Simulation summary

cubic mercury telluride (space group F-43m); MACE-MPA-0 (machine-learned potential); Hill shear modulus 14.54 GPa; Young's modulus (Voigt–Reuss–Hill average) 38.69 GPa; elastic stiffness constant C11 49.33 GPa; elastic stiffness constant C12 32.48 GPa; elastic stiffness constant C44 20.94 GPa; ν_H 0.331; vs observed: shear modulus 14.6 GPa (290 K, Hill average from single-crystal stiffnesses), Young's modulus 39.4 GPa (290 K, Hill average from single-crystal stiffnesses), C11 53.86 GPa (single crystal, 290 K, ultrasonic), C12 38.1 GPa (zincblende, 290 K), C44 21.16 GPa (single crystal, 290 K, ultrasonic), Poisson's ratio 0.344 (isotropic average of measured elastic constants)
HgZnSSe (space group R3m); PBEsol; Hill shear modulus 21.23 GPa; Young's modulus (Voigt–Reuss–Hill average) 57.18 GPa; elastic stiffness constant C11 93.95 GPa; elastic stiffness constant C12 46.72 GPa; elastic stiffness constant C13 42.95 GPa
Ni2PdPtFe4 (space group Cmmm); EAM (force field); Hill shear modulus 36.45 GPa; Young's modulus (Voigt–Reuss–Hill average) 100.8 GPa; ν_H 0.383; v_L (polycrystal) 4.179 km/s; transverse elastic wave velocity in the polycrystal 1.819 km/s; Debye temperature from elastic constants 266.4 K
CuMo3 (space group Pm-3n); EAM (force field); Hill shear modulus 95.81 GPa; Young's modulus (Voigt–Reuss–Hill average) 247.5 GPa; elastic stiffness constant C11 381.4 GPa; elastic stiffness constant C12 106.3 GPa; elastic stiffness constant C44 74.96 GPa; ν_H 0.292
Cu4CaBaO6 (space group P21/m), on the lattice of CaPbCu4O6; SevenNet-l3i5 (machine-learned potential); Hill shear modulus 20.52 GPa; Young's modulus (Voigt–Reuss–Hill average) 55.01 GPa; ν_H 0.340; v_L (polycrystal) 3.958 km/s; transverse elastic wave velocity in the polycrystal 1.947 km/s; Debye temperature from elastic constants 273.4 K
Sc10Sb3As5Te2 (space group Amm2); MACE-MPA-0 (machine-learned potential); Hill shear modulus 46.27 GPa; Young's modulus (Voigt–Reuss–Hill average) 113.7 GPa; ν_H 0.229; v_L (polycrystal) 5.046 km/s; transverse elastic wave velocity in the polycrystal 2.994 km/s; Debye temperature from elastic constants 345.9 K
NiPt2Co3 (space group P3m1); SevenNet-l3i5 (machine-learned potential); Hill shear modulus 67.18 GPa; Young's modulus (Voigt–Reuss–Hill average) 183.9 GPa; elastic stiffness constant C11 316.9 GPa; elastic stiffness constant C12 204.1 GPa; elastic stiffness constant C13 170.2 GPa; elastic stiffness constant C33 377.2 GPa
Mn2FeInN (space group P4/mmm); SevenNet-l3i5 (machine-learned potential); Hill shear modulus 66.54 GPa; Young's modulus (Voigt–Reuss–Hill average) 181.1 GPa; elastic stiffness constant C11 374.1 GPa; elastic stiffness constant C12 247.2 GPa; elastic stiffness constant C13 114.8 GPa; elastic stiffness constant C33 303.8 GPa